## Tl2Ti(BO3)2 in R-3m
r2SCAN+rVV10 results
average volume per atom: 13.2 Å^3/atom

## LaMn2B2 in I4/mmm
GGA-PBE results
average volume per atom: 14.4 Å^3/atom

## V2AlB6 in P6/mmm
GGA-PBE results
average volume per atom: 8.1 Å^3/atom

## Li5Mn4O10 in P1
r2SCAN+U results
average volume per atom: 8.8 Å^3/atom

## Rb2ZrF6 in I4/m
PBE0 results
average volume per atom: 23.7 Å^3/atom
experimental value: Rb2ZrF6 (P-3m1): volume 17.60 Å³/atom (diffraction)

## LuHf3N5 in Cm
r2SCAN+rVV10 results
average volume per atom: 13.3 Å^3/atom

## Fe(OH)2F in Cc
r²SCAN results
average volume per atom: 8.9 Å^3/atom

## BiO2 in C2/c
r²SCAN results
average volume per atom: 14.3 Å^3/atom
experimental value: volume 13.98 Å³/atom (diffraction)

## SrW2O7 in I4/mmm
r²SCAN results
average volume per atom: 12.6 Å^3/atom

## Lu2BiO4I in Cmcm
GGA-PBE results
average volume per atom: 17.0 Å^3/atom

## Ca2Fe(CN)6 in P-31m
r²SCAN results
average volume per atom: 15.6 Å^3/atom

## TaVN2 in P-6m2
r²SCAN results
average volume per atom: 9.7 Å^3/atom

## Y2Cu9Al8 in R-3m
GGA-PBE results
average volume per atom: 15.1 Å^3/atom

## lorándite TlAsS2
r²SCAN results
average volume per atom: 27.1 Å^3/atom
experimental value: volume 25.61 Å³/atom (diffraction)

## K3Ni2F7 in I4/mmm
r2SCAN+U results
average volume per atom: 14.1 Å^3/atom

## K2Mn3Te4 in Ibam
r²SCAN results
average volume per atom: 32.5 Å^3/atom